Calculations on tetragonal Ga2 Nb1 Ti1 [No. 139] with DFT-r2SCAN yield an atomic volume of 16 A^3/atom.
Calculations on trigonal Cs2 Hg1 Pt1 [No. 164] with DFT-PBE yield an atomic volume of 43 A^3/atom.
With PBEsol+U+V, we obtain for orthorhombic Br3 Cl1 K2 Ni1 [No. 71] (element: Ni) a mean linear-response U of 6.60 eV, an average intersite interaction V with the ligands from linear-response theory of 0.28 eV and a d-projected weight at the valence-band maximum (VBM) within PBEsol+U+V of 1 %.
Calculations on cubic O8 Si1 Sn6 [No. 216] with DFT-HSE06 yield a calculated bandgap of 2.2 eV.
In the lab, Pd1 S6 Ta2 (C2/m) shows a band gap of 0.82 eV (nanostructure, 3 layers). With DFT-HSE06, we obtain for monoclinic Pd1 S6 Ta2 [No. 12] a calculated bandgap of 0.3 eV.
Measurements on K3 S4 Ta1 (Pnma) find a volume of 29.71 Å³/atom (293 K, diffraction). Calculations on cubic K3 S4 Ta1 [No. 217] with DFT-r2SCAN yield an atomic volume of 29 A^3/atom.
With DFT-PBE, we obtain for trigonal Au3 Ga1 Mg2 [No. 164] a calculated bandgap of 0.0 eV.
Calculations on orthorhombic B4 Fe1 Ni3 Tm1 [No. 25] with DFT-PBE (remark: 4f moments left out) yield a magnetic moment per atom of 0.0 μ_B/atom.